First-principles data

Within PBE0, Ga1 In1 S2 Te1 (Cmc21) is found to have a computed E_g of 2.52 eV.
Ag1 F6 Fr2 Ga1 (Fm-3m) (ε_biax = -0.75% in the (111) plane) was studied in r²SCAN+D3(BJ)-ATM, where its energy relative to the unstrained structure equals 0.473 meV atom⁻¹ and its average in-plane normal stress (+ tensile, − compressive) equals -0.573 GPa.
Within PET-OMat-S (machine-learned potential), ordered InP0.5As0.5 (R3m) (ε_biax = +1% in the (0001) plane) is found to have an energy relative to the unstrained structure of 1.906 meV atom⁻¹ and an average in-plane normal stress (+ tensile, − compressive) of 1.095 GPa.
Cd1 Nb1 Pt2 (P4/mmm) was studied in optB88-vdW (remark: without LO-TO splitting), where its highest-frequency Γ mode without LO–TO splitting equals 223 1/cm.
ordered W0.75Mo0.25N (Pm) was studied in PET-MAD-S 1.6 (machine-learned potential), where its bulk elastic modulus equals 256 GPa.
Within SOGGA, Sc2PdPtZn (Cm) is found to have a mean density of states in a window of roughly ±0.4 eV centred on E_F of 0.638 states/eV per atom.
Within r2SCAN, Hf2 In2 O7 (C2/m) is found to have an atomic volume of 15.0 Å³ per atom.
Within PBEsol, Cu1 Mo1 Nb1 Ti1 (F-43m) is found to have an atomic volume of 15.2 Å³ per atom.
Within WC, Ta5 V1 (P4/mmm) is found to have a computed E_g of 0.00 eV.
Within r²SCAN+D3(BJ), Cs1 La2 O4 Rb1 (P-6m2) is found to have an atomic volume of 20.2 Å³ per atom.
RuO2 (P42/mnm) (+3% biaxial strain in the (110) plane) was studied in PBEsol, where its atomic volume equals 10.7 Å³ per atom. In experiments on unstrained RuO2 (P42/mnm), the volume is 10.46 Å³/atom (diffraction).
Al1 Bi1 Cl1 S4 Sb1 (Cm) (fixed BiSbAlS4Br cell) was studied in r²SCAN+D3(BJ), where its average distance from each atom to its closest neighbor equals 2.531 Å and its average nearest-neighbor distance at the 14-coordinate Cl site equals 3.611 Å.
O4 Pb1 Si1 (I-4) was studied in HSE06, where its atomic volume equals 18.6 Å³ per atom.
Within LDA, In2 Ni1 Pd1 (P4/mmm) ([001]–[100] shear strain: +6.75%) is found to have a mean density of states in a window of roughly ±0.2 eV centred on E_F of 0.388 states/eV per atom, a ⟨v_F⟩ of 8.032 10⁵ m/s, an energy relative to the unstrained structure of 15.73 meV atom⁻¹ and a stress in shear of 4.848 GPa.
Within r2SCAN, FePb (Cmmm) is found to have a length of lattice vector a of 5.491 Å, a lattice parameter b of 9.520 Å, a c of 4.721 Å, a D_calc of 10.62 g/cm^3, an average distance from each atom to its closest neighbor of 2.778 Å and a mean separation ⟨d⟩ between lead and its 6 closest neighbors of 2.811 Å.
As2 Ir2 Sr1 (I4/mmm) was studied in rev-vdW-DF2, where its formation energy per atom equals -0.48 eV atom⁻¹.
Hf1 Ru1 Y4 (P4/mmm) was studied in PBEsol, where its formation energy per atom equals -0.07 eV atom⁻¹.
Mg2GeSiAs4 (I-42m) was studied in HSE06 (remark: doubtful), where its directionally averaged hole effective mass (harmonic mean) equals 0.413 m_e.
Within r2SCAN, La1 Lu2 Zn1 (P4mm) is found to have an electron-phonon resistivity at 300 K of 76.4 μΩ cm.
Within HSE06, C1 N3 V1 W3 (P-6m2) (remark: doubtful: it includes the strain energy of another functional's geometry) is found to have a formation energy per atom of -0.47 eV atom⁻¹.
ordered RuGe0.25Si0.75 (R3) (external pressure of 8 GPa) was studied in HISS, where its computed smallest valence-to-conduction band gap at the same k-point equals 1.056 eV.
Within HSE06, BaAlNiGe2 (F222) is found to have a mean density of states in a window of roughly ±0.4 eV centred on E_F of 0.263 states/eV per atom and a maximum zone-centre vibrational frequency of the computational cell of 315.0 1/cm.
Hg1 Te3 Zn2 (I212121) was studied in LDA, where its formation energy per atom equals -0.21 eV atom⁻¹.
Within LDA+U, ordered Cd0.25Zn0.75O (P-4m2) is found to have a directionally averaged hole effective mass (harmonic mean) of 0.425 m_e.